[HSE06] orthorhombic ordered K₀.₇₅Rb₀.₂₅Cl (Cmmm, #65): theoretical direct gap E_g,dir = 6.421 eV
[HSEsol] Ga4TeSeS2 (Cm): theoretical direct gap E_g,dir = 1.661 eV
[PBEsol] triclinic AlPS₃Se (P1, #1): theoretical direct gap E_g,dir = 2.008 eV
[MN15] triclinic SnPbGe₂Si₈ (P1, #1): theoretical direct gap E_g,dir = 2.134 eV
[mTASK] scheelite-type BaMoO4 (I41/a): theoretical direct gap E_g,dir = 5.273 eV; vs observed: optical gap 4.5 eV (scheelite, powder, ball-milled 5 h at 500 rpm, crystallite size 24 nm, UV-Vis absorption)
[r²SCANh] rhombohedral LiBeP (R3̄m, #166): theoretical direct gap E_g,dir = 3.085 eV
[HSE06] CsBrF2 (Pnnm), +1.5% biaxial strain in the (010) plane, other dimensions held: theoretical direct gap E_g,dir = 5.272 eV
[evGW@r²SCAN] beta-cristobalite SiO₂ (I4̄2d, #122), +4.5% (110) biaxial strain: theoretical direct gap E_g,dir = 9.686 eV; vs observed: unstrained SiO2 (P42/mnm): optical gap 8.75 eV (single crystal, 290 K, optical absorption threshold)
[r²SCANh] tetragonal ordered KCl₀.₅Br₀.₅ (P4/mmm, #123): theoretical direct gap E_g,dir = 6.020 eV
[HSE06] cubic NbCoSi (F4̄3m, #216), uniaxial strain ε = +4.5% along [111]: theoretical direct gap E_g,dir = 1.673 eV
[PBE0] cubic Rb₂Pt (Fm3̄m, #225), in the K₂Pt lattice: theoretical direct gap E_g,dir = 2.985 eV
[AM05] hexagonal NaInO₂ (P6₃/mmc, #194), in the NaYO₂ lattice: theoretical direct gap E_g,dir = 1.617 eV; vs observed: unstrained NaInO2 (rhombohedral delafossite, R-3m): band gap 3.9 eV (powder, diffuse reflectance spectroscopy)
[MN12-SX] tetragonal AgBiOSe (P4/nmm, #129), +3% (110) biaxial strain: theoretical direct gap E_g,dir = 1.170 eV
[TASK] monoclinic ordered Cd₀.₇₅Hg₀.₂₅S₀.₂₅Te₀.₇₅ (Pm, #6), at 3 gigapascals: theoretical direct gap E_g,dir = 1.304 eV
[HSE06] orthorhombic CaMgO₂ (Pmmn, #59), (001) biaxial strain, ε_∥ = +2.4%, ε_⊥ = 0: theoretical direct gap E_g,dir = 5.516 eV
[mTASK] tetragonal Cd₂GeSe₄ (I4̄2m, #121), +2.4% (001) biaxial strain: theoretical direct gap E_g,dir = 2.880 eV
[evGW@r²SCAN] trigonal Cs₂YScS₄ (P3̄m1, #164): theoretical direct gap E_g,dir = 4.915 eV
[r²SCAN0] chalcopyrite MgSiN₂, at 20 gigapascals: theoretical direct gap E_g,dir = 6.079 eV; vs observed: MgSiN2 (Pna21): smallest direct gap 6.35 eV (film, optical transmittance)
[HSE06] orthorhombic Ga₅AlAs₄Sb₂ (Pmm2, #25): theoretical direct gap E_g,dir = 0.861 eV, reciprocal of the direction-averaged inverse hole effective mass = 0.236 m_0, shear modulus (VRH average) = 42.01 GPa, isotropic Young's modulus in the Voigt–Reuss–Hill (VRH) scheme = 103.8 GPa, ν_VRH = 0.236, empirical Vickers hardness estimate = 6.344 GPa
[r2SCAN] rhombohedral ordered Mg₀.₂Hg₀.₈S₀.₈Se₀.₂ (R3m, #160), -0.8% (0001) biaxial strain: theoretical direct gap E_g,dir = 0.208 eV
[TASK] rhombohedral SnZrBr₆ (R3̄, #148): theoretical direct gap E_g,dir = 2.736 eV
[r²SCAN+D4] cadmium dolomite (Cd₀.₅Mg₀.₅CO₃): theoretical direct gap E_g,dir = 5.353 eV
[BLYP+D3] BaSi6N8O (Imm2), -3.6% biaxial strain in the (001) plane: theoretical direct gap E_g,dir = 4.574 eV
[vdW-DF3-opt1] rhombohedral ordered Mg₀.₂₅Cd₀.₇₅S₀.₅Se₀.₅ (R3m, #160), at 3 gigapascals: theoretical direct gap E_g,dir = 0.797 eV
[AK13] rhombohedral CaTlSeI (R3m, #160): theoretical direct gap E_g,dir = 4.144 eV
[rSCAN] trigonal Ti₃S₄Se₂ (P3m1, #156), in the Hf₃S₄Se₂ lattice: theoretical direct gap E_g,dir = 0.196 eV
[GW (G0W0@HSE06)] orthorhombic SiSe₂ (Ibam, #72), at 4 gigapascals: theoretical direct gap E_g,dir = 3.272 eV
[optB88-vdW] HOF (P212121): theoretical direct gap E_g,dir = 2.913 eV
[HSE06] rhombohedral MgSnN₂ (R3m, #160): theoretical direct gap E_g,dir = 0.724 eV; vs observed: MgSnN2 (alloy, Fm-3m): band gap 2.3 eV
[HISS] monoclinic PNO₂F₆ (C2/m, #12): theoretical direct gap E_g,dir = 6.929 eV
[HISS] tetragonal ordered Na₀.₅Li₀.₅InTe₂ (I4̄, #82): theoretical direct gap E_g,dir = 2.467 eV
[r2SCAN] orthorhombic Au₃PSe₄ (Pmn2₁, #31): theoretical direct gap E_g,dir = 0.748 eV